[r2SCAN] cubic perovskite BaMoO3, 4 GPa: density of states within about 0.2 eV of the Fermi energy = 0.369 states/eV per atom
[MACE-MPA-0 (machine-learned potential)] ScGa2AlO6 in #146 (remark: without LO-TO splitting): ω_max(Γ) = 656 cm⁻¹
[SevenNet-l3i5 (machine-learned potential)] ordered W0.5Mo0.5Te2, sheet, isotropic in-plane strain of +1.5%: energy relative to the unstrained structure = 3.771 meV per atom, avg. in-plane σ_2D (tension > 0) = 1.031 N/m
[r2SCAN] CaC2-type lanthanum dicarbide: lowest optical-branch frequency at the BZ center (negative for an imaginary mode) = 288.9 cm⁻¹
[RPBE] PbSnO2S in P4/mmm: V/N = 18.6 Å3/atom
[LDA (VWN)] W2GeSi3 in C2/m, +1.5% uniaxial strain along [100]: density of states within about 0.4 eV of the Fermi energy = 0.180 states/eV per atom
[PBEsol] Mo5B6 in #65, under biaxial strain of +3% in the (001) plane: lattice parameter along the a axis = 3.159 Å, lattice constant b = 22.95 Å, lattice constant c = 3.067 Å, ρ_calc = 8.134 g/cm3, mean distance to the closest neighbouring atom = 2.072 Å, smallest first-neighbour distance of molybdenum = 2.289 Å
[PBE] palladium(II) fluoride (PdF2) in #141: ρ_calc = 5.102 g/cm3, mean distance to the closest neighbouring atom = 2.113 Å, lattice parameter along the a axis = 4.419 Å, lattice constant c = 9.627 Å, mean distance between the fluorine site and the 3 closest atoms = 2.190 Å [experiment: PdF2 (tetragonal, P42/mnm): density = 5.76 g/cm³ (298 K)]
[PBE] Sc2InN3 in #139, under biaxial strain of -1% in the (001) plane: calculated minimum direct band gap = 0.549 eV
[r2SCAN] CdSnS2 in #160: hole effective mass m_h* harmonically averaged over directions = 0.814 m_0
[PBE] Ba3Pb3Ta4S16 in #12: m_e* = 1.00 m_0
[r2SCAN] Li2CdSnS4 in Pmn21, +3% biaxial strain in the (010) plane: lattice parameter along the a axis = 8.246 Å, lattice constant b = 6.785 Å, lattice constant c = 6.727 Å, ρ_calc = 3.293 g/cm3, mean distance to the closest neighbouring atom = 2.442 Å, smallest first-neighbour distance of lithium = 2.451 Å [experiment: Li2CdSnS4 (Pmn21): a = 7.955, b = 6.968, c = 6.489 Å (296 K, diffraction, on the paper's own axes)]
[PET-OMat-S (machine-learned potential)] ordered Hf0.75Zr0.25O2 in #21: V/N = 14.3 Å3/atom
[PBE] IrCo2 in #15, under biaxial strain of -0.75% in the (001) plane: V/N = 12.1 Å3/atom
[PET-OMAD-S (machine-learned potential)] sodium bismuth sulfide (NaBiS2) in #123: relative energy vs. Fdd2 ordering = 67.21 meV per atom
[r2SCAN] La3Fe2AlO9 in #65: magnetization M = 0.53 μ_B/atom
[PBEsol] Zn2SnSiO6 in R3, +2.4% biaxial strain in the (0001) plane: (0001) out-of-plane strain = -1.598 %
[PBEsol] InGa4YN6 in #156, under biaxial strain of -0.5% in the (0001) plane: V/N = 13.0 Å3/atom
[PBE] ordered Ge0.7Si0.3 in #160, under biaxial strain of +0.8% in the (10-10) plane: V/N = 23.1 Å3/atom
[r2SCAN] Al6Te7 in P21/m, on the lattice of Al6Se7: calculated band gap E_g = 0.00 eV
[MACE-MPA-0 (machine-learned potential)] LiLu4AlS8 in #216 (remark: without LO-TO splitting): ω_max(Γ) = 336 cm⁻¹
[PBEsol] FeCo2PtNi4 in P-4m2: density of states within about 0.2 eV of the Fermi energy = 1.061 states/eV per atom, spin polarisation of the electronic states near the Fermi level = -61.80 %, maximum local spin moment = 2.669 μ_B
[revPBE+U] Ti2Ni2InP in #160: calculated band gap E_g = 0.00 eV
[LDA] NbW2CN2 in #156, 2 GPa: density of states within about 0.4 eV of the Fermi energy = 0.511 states/eV per atom